Computed values

1. CsBi₄Te₆ (cesium bismuth telluride) (No. 12): RPBE (remark: it relaxed far from the starting structure) E_form -0.37 eV/atom
2. Cr3C2 (Pnma): r²SCAN E_form 0.00 eV/atom; vs measured: formation enthalpy = -85.4 kJ/mol (298 K)
3. Heusler Ru2MnSi (Fm-3m): vdW-DF-cx E_form -0.46 eV/atom
4. Mn1 Pd1 (No. 221): vdW-DF3-opt2 E_form -0.27 eV/atom
5. Bi2CdS4 (C2/m): vdW-DF-cx E_form -0.48 eV/atom
6. α-MnAs (P63/mmc): revTPSS E_form -0.27 eV/atom; vs measured: formation enthalpy = -57.7 kJ/mol (NiAs type, 298 K)
7. Th3P4-type Nd₃Te₄: rVV10 E_form -1.39 eV/atom
8. L12 ThRh₃: DFT-LDA E_form -0.68 eV/atom; vs measured: formation enthalpy = -241 kJ/mol (high-temperature direct synthesis calorimetry)
9. rock salt calcium telluride (No. 225): revTPSS E_form -1.75 eV/atom; vs measured: formation enthalpy = -63 kcal/mol
10. As1 K3 Se11 Ta2 (No. 9): AM05 E_form -0.72 eV/atom
11. γ′-trinickel aluminide (No. 221): revPBE E_form -0.42 eV/atom; vs measured: formation enthalpy = -150.8 kJ/mol (α')
12. fluorite calcium fluoride: RPBE E_form -3.79 eV/atom; vs measured: formation enthalpy = -1228 kJ/mol (fluorite, 298.15 K)